Computed values

cubic Laves phase NaPt2, pressure: 2.5 GPa; MACE-MPA-0 (machine-learned potential); isotropic shear modulus μ (Hill approximation): 62.99 GPa; VRH Young's modulus: 163.7 GPa; stiffness matrix element C11: 196.5 GPa; stiffness matrix element C12: 105.4 GPa; stiffness matrix element C44: 78.33 GPa; νH: 0.299
ordered AlTe0.5Se0.5 (space group R3m); rSCAN; theoretical band-gap energy: 1.23 eV
PdAu2 (space group Cmcm); PET-OMat-S (machine-learned potential); E_f: -0.11 eV/atom
Na4Ag2Mn3O6 (space group C2/c); r2SCAN; maximum local spin moment: 4.370 μB
Na5CoF8 (space group R-3m); PBE+U; cell volume per atom: 14.8 Å3/atom
Sn3SSe5 (space group P3m1); LDA (remark: doubtful: it includes the strain energy of another functional's geometry); E_f: -0.35 eV/atom
SrGeMoO6 (space group P312), -2.25% (11-20) biaxial strain, out-of-plane dimension fixed; PBE (remark: doubtful); hole effective mass mh* harmonically averaged over directions: 2.558 m_0
cubic Cs3AlF6, +1% strain applied along the [111] axis; RPBE; cell volume per atom: 22.2 Å3/atom [measured: unstrained Cs3AlF6 (Fm-3m): volume 20.26 Å³/atom (diffraction)]